Simulation summary

Calculations on TiLi2Al (Fm-3m) with MACE-MPA-0 (machine-learned potential) yield a V/N of 14.6 Å3/atom.
Calculations on WMo3S8 (Imm2) (-1.2% biaxial strain in the (010) plane) with PBE+D3(BJ) yield a V/N of 17.0 Å3/atom.
Calculations on β-Si3N4 (P63/m) with PET-OMAD-S+D3(BJ) (machine-learned potential) yield a V/N of 10.4 Å3/atom. In the lab, it shows a volume of 10.39 Å³/atom (150 K, diffraction).
Calculations on AlAuSSe (Cc) with PET-MAD-S 1.6+D3(BJ) (machine-learned potential) yield a V/N of 22.3 Å3/atom.
With Stillinger-Weber (force field), we obtain for Hg6SSe2Te3 (P3m1) a V/N of 30.2 Å3/atom.
Calculations on ordered Hf0.5Zr0.5GeO4 (I-4) (uniaxial [110] strain of -0.5%) with MACE-MPA-0 (machine-learned potential) yield a V/N of 10.7 Å3/atom.
Calculations on Ge2Ni3Pt5Si6 (Pm) (uniaxial [100] strain of -2.4%) with PBE yield a V/N of 14.5 Å3/atom.
With PBE+U, we obtain for Cd7NiO8 (Cm) a V/N of 16.4 Å3/atom.
Calculations on Co3Sn2 (R-3m) (+4.5% biaxial strain in the (0001) plane) with PBE (remark: doubtful) yield a V/N of 16.7 Å3/atom.
With SevenNet-0 (machine-learned potential), we obtain for C2NbSi (Cm) a V/N of 11.6 Å3/atom.
Calculations on CNNb2 (P3m1) with PBE yield a V/N of 13.7 Å3/atom.
Calculations on ordered Ga0.5Al0.5BN2 (Cm) (uniaxial [001] strain of -3%) with PBEsol yield a V/N of 8.1 Å3/atom.
Calculations on Al2Ga2GeO8 (C2/m) (uniaxial [010] strain of -0.5%) with PET-MAD-S 1.6 (machine-learned potential) yield a V/N of 10.3 Å3/atom.
With SevenNet-0 (machine-learned potential), we obtain for CuInO (Aem2) a V/N of 17.2 Å3/atom.
Calculations on rock-salt strontium sulphide with SevenNet-0 (machine-learned potential) yield a V/N of 27.9 Å3/atom. When SrS (Fm-3m) is measured, the volume is 27.26 Å³/atom (diffraction).
Calculations on HfN4Nb2V (P2/m) ((100) biaxial strain, ε = -0.8%) with LDA yield a V/N of 10.0 Å3/atom.